Calculated properties

Task: estimate the MACE-MPA-0 (machine-learned potential) result for Y₂TiSiO₇ (space group Cm).
Answer: cell volume per atom 14.3 Å3/atom

Q: What does PBE give for luzonite-type In₀.₂₅Ga₀.₇₅P?
A: The cell volume per atom is 22.2 Å3/atom.

Task: estimate the PBE+D3(BJ) result for ordered Cd₃P₀.₅As₁.₅ (space group R3̄m).
Answer: cell volume per atom 25.3 Å3/atom

Q: What does LDA give for MoPb₂ (space group P6₄22) ([11̄00] axis strained uniaxially by -2.25%)?
A: The cell volume per atom is 21.2 Å3/atom.

Task: estimate the LDA result for Y₃In₂Ga₃ (space group P6̄m2).
Answer: cell volume per atom 22.9 Å3/atom

Task: estimate the PBE+U result for GdAu2Al (space group Pnma).
Answer: cell volume per atom 20.5 Å3/atom

Task: estimate the PBEsol result for Ca2ZnO3 (space group Immm) (+1.2% biaxial strain in the (001) plane).
Answer: cell volume per atom 12.6 Å3/atom

Q: What does PBE give for ordered CuGa₀.₅Al₀.₅Te₂ (space group I4̄)?
A: The cell volume per atom is 28.2 Å3/atom.

Task: estimate the SevenNet-0 (machine-learned potential) result for La2NiIn5Ga5 (space group I-4m2) (+1.6% biaxial strain in the (001) plane).
Answer: cell volume per atom 24.1 Å3/atom

Task: estimate the GFN1-xTB (tight binding) result for CaF2-type NiSi₂.
Answer: cell volume per atom 15.0 Å3/atom
In the lab, NiSi2 (Fm-3m) shows a volume of 13.17 Å³/atom (diffraction).

Q: What does PBE give for TiVC₂ (space group R3̄m) ((112̄0) plane strained biaxially by -2%)?
A: The cell volume per atom is 9.3 Å3/atom.

Task: estimate the PBEsol result for Sc₂O₂Se (space group I4/mmm) (under 15 GPa pressure).
Answer: cell volume per atom 12.9 Å3/atom

Task: estimate the PET-MAD-S 1.6 (machine-learned potential) result for RuPtNi2Si4 (space group Pm) (-1.5% uniaxial strain along [100]).
Answer: cell volume per atom 13.2 Å3/atom

Q: What does SevenNet-l3i5 (machine-learned potential) give for BaSrNI (space group R3m)?
A: The cell volume per atom is 30.3 Å3/atom.

Task: estimate the SevenNet-l3i5 (machine-learned potential) result for PbCdS₂ (space group P3m1) (under 1.5 GPa pressure).
Answer: cell volume per atom 29.7 Å3/atom

Task: estimate the PBEsol result for YSc₂In₂N₅ (space group Immm).
Answer: cell volume per atom 12.4 Å3/atom